Calculated properties

wolframite InTaO4 (P2/c)
functional: r²SCAN, at 300 K with vibrations
equilibrium volume at 300 K (r2SCAN + phonons): 12.18 Å³ per atom
lab value: volume = 11.98 Å³/atom (diffraction)

orthorhombic cadmium dihydroxide (Pmn2_1)
functional: r²SCAN+D4, at 300 K with vibrations
equilibrium volume at 300 K (r2SCAN + phonons): 9.89 Å³ per atom
lab value: Cd(OH)2 (Cm): volume = 9.85 Å³/atom (diffraction)

BeSiO3 (Aem2)
functional: r²SCAN, at 300 K with vibrations
equilibrium volume at 300 K (r2SCAN + phonons): 10.61 Å³ per atom

tetragonal Sc2Ni2Sn (P4/mbm)
functional: r²SCAN, at 300 K with vibrations
equilibrium volume at 300 K (r2SCAN + phonons): 17.05 Å³ per atom
lab value: volume = 17.00 Å³/atom (diffraction)

rhombohedral Mg3VO4 (R-3m)
functional: r²SCAN, at 300 K with vibrations
equilibrium volume at 300 K (r2SCAN + phonons): 9.55 Å³ per atom

tetragonal LiTaMoO6 (P-42_1m)
functional: r²SCAN, at 300 K with vibrations
equilibrium volume at 300 K (r2SCAN + phonons): 11.49 Å³ per atom

cubic Laves phase HoAl2
functional: r²SCAN, at 300 K with vibrations
equilibrium volume at 300 K (r2SCAN + phonons): 20.01 Å³ per atom

monoclinic BaCu2TiSe4 (P2/c)
functional: r²SCAN, at 300 K with vibrations
equilibrium volume at 300 K (r2SCAN + phonons): 27.13 Å³ per atom

cubic dilithium tetrafluoroberyllate (Fd-3m)
functional: r²SCAN+rVV10, at 300 K with vibrations
equilibrium volume at 300 K (r2SCAN + phonons): 8.38 Å³ per atom
lab value: Li2BeF4 (R-3): volume = 10.82 Å³/atom (diffraction)

hexagonal Li2NbO2F (P6_3/mmc)
functional: r²SCAN, at 300 K with vibrations
equilibrium volume at 300 K (r2SCAN + phonons): 9.27 Å³ per atom

tetragonal ZnNi2F6 (P4_2/mnm)
functional: r²SCAN, at 300 K with vibrations
equilibrium volume at 300 K (r2SCAN + phonons): 11.33 Å³ per atom

KBe2(BO3)F2 (R32)
functional: r²SCAN+rVV10, at 300 K with vibrations
equilibrium volume at 300 K (r2SCAN + phonons): 11.55 Å³ per atom
lab value: volume = 11.78 Å³/atom (diffraction)

tetragonal Sr2ZnO2Cl2 (I4/mmm)
functional: r²SCAN, at 300 K with vibrations
equilibrium volume at 300 K (r2SCAN + phonons): 18.40 Å³ per atom

Ruddlesden-Popper K3Zn2F7
functional: r²SCAN+rVV10, at 300 K with vibrations
equilibrium volume at 300 K (r2SCAN + phonons): 14.47 Å³ per atom
lab value: volume = 14.54 Å³/atom (diffraction)

BeGeN2 (Pna21)
functional: r²SCAN, at 300 K with vibrations
equilibrium volume at 300 K (r2SCAN + phonons): 9.29 Å³ per atom

LiF (Fm-3m)
functional: r²SCAN+rVV10, at 300 K with vibrations
equilibrium volume at 300 K (r2SCAN + phonons): 8.17 Å³ per atom
lab value: volume = 8.17 Å³/atom (diffraction)